1. CrO3 [Ama2], -1.5% uniaxial strain along [001]: PBE+D3(BJ) ε_s 6.6
2. ordered CoNiSi₀.₅Ge₀.₅ [P3m1, trigonal]: DFT (PBEsol) magnetization M 0.03 μB per atom
3. B₂NP [P6̄m2, hexagonal]: r²SCAN+D3(BJ) atomic volume 13.2 Å³/atom
4. CsCl-type PdLi [Pm3̄m, cubic]: DFT (PBEsol) formation energy per atom -0.36 eV/atom
5. Cu₂CoO₃ [P2₁/m, monoclinic]: PBE+U maximum site-projected spin moment 2.680 μB
6. Fe3Co2Ni [P-3m1]: PW91 magnetization M 2.07 μB per atom
7. Hf₂CAs [R3̄m, rhombohedral]: PET-OMAD-S (machine-learned potential) formation energy per atom -0.99 eV/atom
8. MnFePtNi₉ [P4mm, tetragonal], (110) in-plane biaxial strain of +2%: DFT (PBE) density of states N(E) averaged over approximately E_F ± 0.4 eV 1.152 states/eV per atom, spin polarisation in the vicinity of the Fermi level -44.21 %, maximum site-projected spin moment 3.429 μB, energy relative to the unstrained structure 10.52 meV per atom, average in-plane normal stress (+ tensile, − compressive) 7.068 GPa
9. Hf2CrN3 [P-3m1]: PBE+rVV10L magnetization M 0.32 μB per atom
10. Ba₃Zr₂S₇ [I4/mmm, tetragonal], (001) in-plane biaxial strain of -2.4%: HSEsol calculated E_g 1.20 eV; vs lab value: unstrained Ba3Zr2S7 (P42/mnm): band gap 1.28 eV (single crystal, 295 K, photoluminescence peak)
11. orthorhombic MgSiN₂ [Pna2₁, orthorhombic], +2% axial strain in the [100] direction: DFT (PBEsol) longest N–X distance (X = first-shell neighbor) 1.774 Å, mean strain normal to the load axis -0.522 %
12. La₂ScAlO₆ [P2₁/c, monoclinic]: MACE-MPA-0 (machine-learned potential) (remark: without LO-TO splitting) highest phonon wavenumber at q = 0 (without LO–TO splitting) 663 1/cm
13. Sr₂ZrVO₆ [P4/mmm, tetragonal], (001) in-plane biaxial strain of +4.5%: LAK N(E_F) 0.381 states/eV per atom, spin polarisation in the vicinity of the Fermi level 100 %, maximum site-projected spin moment 1.071 μB
14. ordered BaZr₀.₅Ti₀.₅O₃ [Amm2, orthorhombic], (001) in-plane biaxial strain of +3%: PET-OMat-S (machine-learned potential) atomic volume 15.1 Å³/atom
15. CuCd₂GaS₄ [I4̄2m, tetragonal], (100) in-plane biaxial strain of -3.6%: PET-MAD-S 1.6 (machine-learned potential) (remark: without LO-TO splitting) highest phonon wavenumber at q = 0 (without LO–TO splitting) 338 1/cm
16. MgMnTe₂ [P3̄m1, trigonal]: DFT (PBE) (remark: not the ground state) maximum site-projected spin moment 4.220 μB
17. GdNbO₄ [I4₁/amd, tetragonal]: DFT (PBEsol) atomic volume 14.8 Å³/atom
18. wurtzite Si₀.₅Ge₀.₅ [P6₃mc, hexagonal]: GFN1-xTB (tight binding) relative energy E_rel (reference: Pm structure) 26.53 meV per atom
19. half-Heusler LiZnN, (110) in-plane biaxial strain of +1.6%: PBE+D3 energy relative to the unstrained structure 4.425 meV per atom, average in-plane normal stress (+ tensile, − compressive) 3.952 GPa
20. ordered PbTe₀.₅S₀.₅ [P4̄m2, tetragonal]: BLYP (remark: without LO-TO splitting) highest phonon wavenumber at q = 0 (without LO–TO splitting) 172 1/cm
21. SnO₂ [P6₃mc, hexagonal], (0001) in-plane biaxial strain of +3%: PBE+D3(BJ) (remark: without LO-TO splitting) highest phonon wavenumber at q = 0 (without LO–TO splitting) 504 1/cm; vs lab value: unstrained SnO2 (rutile, P42/mnm): highest zone-centre phonon 777 cm⁻¹ (single crystal, B2g mode)
22. YSc₆InN₈ [C2/m, monoclinic], at a pressure of 12 GPa: DFT (PBE) harmonic mean of the directional hole effective masses 0.387 m_0
23. MoTaNbC₃ [I4mm, tetragonal]: DFT-LDA formation energy per atom -0.43 eV/atom
24. cubic perovskite RbZnF₃, (110) in-plane biaxial strain of -1%: DFT (PBEsol) (remark: without LO-TO splitting) highest phonon wavenumber at q = 0 (without LO–TO splitting) 402 1/cm
25. spinel Zr₃N₄: DFT (PBEsol) (remark: doubtful) ε_s 115.6; vs lab value: Zr3N4 (amorphous): static permittivity 36 (film, grown by atomic layer deposition)
26. MnCo₃ [C2/m, monoclinic]: PET-OMat-S (machine-learned potential) atomic volume 10.9 Å³/atom
27. MgO [Fm-3m]: PET-OMAD-S (machine-learned potential) atomic volume 9.4 Å³/atom; vs lab value: volume 9.33 Å³/atom (298 K, diffraction)
28. Ca₃Pb [Pm3̄m, cubic], (110) in-plane biaxial strain of -2%: PET-OMat-S (machine-learned potential) energy relative to the unstrained structure 4.838 meV per atom, average in-plane normal stress (+ tensile, − compressive) -1.215 GPa
29. KNbO3 [Amm2], +1.5% shear strain between [001] and [010]: GW (G0W0@PBE) calculated E_g 3.50 eV
30. ordered Sn₀.₂₅Ge₀.₅Si₀.₂₅O₂ [Cmm2, orthorhombic], (001) in-plane biaxial strain of +2%: DFT (PBE) lattice parameter a 6.436 Å, lattice constant b 6.563 Å, lattice constant c 5.833 Å, calculated density 5.661 g/cc, mean nearest-neighbour (NN) spacing 1.875 Å, d_min(O–first shell) 1.819 Å
31. VTaCSi [R3m, rhombohedral], (0001) in-plane biaxial strain of +2.4%: MACE-MPA-0 (machine-learned potential) energy relative to the unstrained structure 11.73 meV per atom, average in-plane normal stress (+ tensile, − compressive) 6.012 GPa
32. MgCu₂HfTe₄ [I4̄, tetragonal]: DFT (PBE) (remark: doubtful) harmonic mean of the directional hole effective masses 0.718 m_0